Computed values

At the DFT-r2SCAN level, TaRbI6 (R-3m, No. 166) (remark: doubtful: it relaxed to a cell whose proportions differ from the given one's by over 8%) shows a mean electron mass of 1.17 m_e.
According to DFT-r2SCAN, HgPb3S4 (Pmm2, No. 25) has a volume of 26.0 Å³/atom.
According to B1WC, orthorhombic barium disilicide (Pnma, No. 62) (+1.5% (010) biaxial strain, out-of-plane dimension fixed) has a calculated smallest direct gap of 1.726 eV. In experiments on BaSi2 (Pnma), the smallest direct gap is 1.39 eV (film, 500 nm, 295 K, direct absorption edge from photocurrent spectrum).
At the DFT-PBEsol level, Ir5Ni (Amm2) shows a density of states within about 0.2 eV of the Fermi level of 1.339 states/eV per atom.
At the MACE-MPA-0 (machine-learned potential) level, ZnNi6Ge (P-6m2, No. 187) shows a lowest optical phonon at the zone centre (negative if imaginary) of 82.92 cm⁻¹.
At the DFT-HSE06 level, PdNb2O6 (C2/m) (remark: doubtful: a missing or small moment may come from starting with too little spin, or none) shows a calculated band gap of 1.96 eV.
According to DFT-r2SCAN, bismuth sodium titanate (R3, No. 146) (+2.4% equibiaxial strain in (0001)) has a volume of 12.2 Å³/atom.
At the DFT-r2SCAN level, epsilon-tantalum nitride (P-62m, No. 189) (+1% uniaxial strain parallel to [1-100]) shows a volume of 11.5 Å³/atom. Measurements on unstrained TaN (P-62m) find a volume of 11.34 Å³/atom (diffraction).
According to DFT-PBEsol, ReCaF6 (R-3, No. 148) (-1.6% uniaxial strain parallel to [0001]) (remark: doubtful: the cell may not be fully relaxed) has an energy relative to the unstrained cell of -0.096 meV/atom and a uniaxial stress, positive in tension of -0.270 GPa.
According to HSEsol, dicobalt nitride (Pbcn, No. 60) has a density of states within about 0.4 eV of the Fermi level of 0.446 states/eV per atom.
According to DFT (LDA), TaNi3 (P63/mmc) has a calculated band gap of 0.00 eV.
According to GW (G0W0 from PBEsol), PtSnS4 (P-4m2, No. 115) has a calculated smallest direct gap of 2.281 eV.
According to DFT-HSE06, LaRbCs2F6 (Fm-3m, No. 225) has a volume of 25.2 Å³/atom.
At the DFT-r2SCAN level, Ba5Bi2OSe (P4/mmm) (on the lattice of Ba5Bi2OTe) shows a mean electron mass of 0.27 m_e.
At the revPBE0 level, RbKAg2Cl6 (P-1) (at 8 GPa) shows a calculated band gap of 0.58 eV.
At the DFT-PBEsol level, ZnMg2O3 (I4/mmm, No. 139) (+0.5% equibiaxial strain in (100)) shows a lowest optical phonon at the zone centre (negative if imaginary) of 157.9 cm⁻¹, a mean electronic relative permittivity of 3.857 and a long-wavelength refractive index (mean over directions) of 1.964.
At the DFT (LDA) level, CdZn4O5 (Immm) (+1.5% uniaxial strain along [010]) shows an energy relative to the unstrained cell of 1.376 meV/atom and a uniaxial stress, positive in tension of 2.870 GPa.
According to MACE-MPA-0 (machine-learned potential), Sc4SrBaO8 (P1, No. 1) has an energy of formation of -3.34 eV/atom.
At the PET-OMat-S (machine-learned potential) level, Pd3BaGe (Imma, No. 74) (remark: without LO-TO splitting) shows a top optical phonon of 260 cm-1.
According to DFT-HSE06, HgLi2SiSe4 (C2, No. 5) has an energy relative to the I-42m order of -1.040 meV/atom.
According to DFT-PBEsol, hanawaltite (Hg7O3Cl2) (+2% equibiaxial strain in (001)) (remark: without LO-TO splitting) has a top optical phonon of 548 cm-1.
According to DFT-PBEsol, Mg4Hg2STe5 (P3m1) (at 1 GPa) has a density of states within about 0.4 eV of the Fermi level of 0.303 states/eV per atom.
At the MACE-MPA-0 (machine-learned potential) level, Bi6Sn3Ce2La (C2/m, No. 12) (+3% uniaxial strain parallel to [010]) shows a volume of 29.7 Å³/atom.
At the optB86b-vdW level, SnMo3Nb3Ge (R3, No. 146) shows an energy of formation of -0.20 eV/atom.
At the SevenNet-0 (machine-learned potential) level, Ga4B2As5Sb (P3m1, No. 156) shows an elastic constant C44 of 11.62 GPa, a Poisson's ratio (Hill average) of 0.364, a Vickers hardness (empirical estimate) of 3.001 GPa, a longitudinal speed of sound in a polycrystal of 4.172 km/s, a transverse speed of sound in a polycrystal of 1.930 km/s and an elastic Debye temperature of 235.9 K.
At the HSE06@PBE level, HgZnSSe (R3m) shows a calculated band gap of 1.21 eV.
At the rVV10 level, C6H14N2Te10 (P-1, No. 2) shows a hole mass (harmonic mean over directions) of 1.149 m_e, a shear modulus (Hill average) of 7.07 GPa, a Young's modulus (Hill average) of 18.31 GPa and a Poisson's ratio (Hill average) of 0.295.
At the MACE-MPA-0 (machine-learned potential) level, Ag3Pt4Cu (P3m1, No. 156) shows an elastic constant C44 of 26.73 GPa, a Poisson's ratio (Hill average) of 0.374, a longitudinal speed of sound in a polycrystal of 3.681 km/s, a transverse speed of sound in a polycrystal of 1.652 km/s and an elastic Debye temperature of 220.0 K.
At the vdW-DF2 level, C5H4O3 (P21/c, No. 14) (pressurized to 4 GPa) (remark: doubtful) shows a mean electron mass of 2.57 m_e.
At the rVV10 level, TiGe3 (Cmcm) shows an energy of formation of -0.13 eV/atom.
At the optB88-vdW level, SnAl2BaO6 (P4/mmm, No. 123) shows a density of states within about 0.2 eV of the Fermi level of 0.238 states/eV per atom.
At the SevenNet-0 (machine-learned potential) level, MoTaCN (P3m1, No. 156) (-0.5% equibiaxial strain in (0001)) shows a volume of 10.8 Å³/atom.